First-principles data

crystal, symmetry, system, lab value, method, remark, result
monoclinic lutetium orthovanadate, P2/c, -, LuVO4 (I41/amd): band gap 3.79 eV (normal-incidence reflectance maximum), r2SCAN-L, -, calculated min. direct gap 2.033 eV
orthorhombic S2 Sn1 Sr1, Pmn2_1, "(1 0 0) face, film thickness 8.3 Å", -, HSE06, -, calculated min. direct gap 2.001 eV
TlZnCl3, C2/m, "(001) surface, 19.4 Å film", -, HSE06, doubtful: the cell may not be fully relaxed, calculated min. direct gap 5.246 eV
monoclinic Ge1 O3 Sn1, P2_1/c, -, -, HSEsol+SOC, -, calculated min. direct gap 2.897 eV; harmonic mean of the directional hole effective masses 1.232 mₑ
orthorhombic Co1 P1 Te1, Pca2_1, "(1 0 0) face, film thickness 11.6 Å", -, mBEEF, -, calculated min. direct gap 0.445 eV
InAlPSb, P3m1, "(11-20) surface, 8.5 Å film", -, PBEsol, -, calculated min. direct gap 1.294 eV
tetragonal N1 Nb1 O2 Sr1, I4cm, "(1 0 0) face, film thickness 5.5 Å", "bulk N1 Nb1 O2 Sr1 (perovskite, I4/mcm): band gap 1.8 eV (powder, UV-vis diffuse reflectance spectroscopy)", vdW-DF2, -, calculated min. direct gap 2.332 eV
orthorhombic thallium(I) triiodide, Pnma, "(0 1 0) face, film thickness 12.4 Å", -, r2SCAN, -, calculated min. direct gap 1.821 eV